DFT results

## Ag2HgGeS2Te2 in No. 42
HSE06 hybrid DFT results
volume per atom: 27.9 A^3/atom

## C4N6 in No. 64, external pressure of 6 GPa
HSE06+D3(BJ) results
volume per atom: 10.8 A^3/atom
observed: C4N6 (Cmce) at ambient pressure: volume = 14.21 Å³/atom (150 K, diffraction)

## RbMoTeO6 in No. 149
GGA-PBEsol results
volume per atom: 16.9 A^3/atom

## CsZnBiF6 in No. 149, under biaxial strain of -0.5% in the (10-10) plane
MACE-MPA-0 (machine-learned potential) results
volume per atom: 22.3 A^3/atom

## SrZrP2O8 in C2/m
DFT-LDA results
volume per atom: 13.4 A^3/atom

## NiGaP in No. 216
MACE-MPA-0 (machine-learned potential) results
volume per atom: 14.3 A^3/atom

## CsWBr6 in No. 166, under biaxial strain of +3% in the (0001) plane
r2SCAN meta-GGA results
volume per atom: 36.7 A^3/atom

## HfPtRhIn in No. 216
GGA-PBEsol results
volume per atom: 17.0 A^3/atom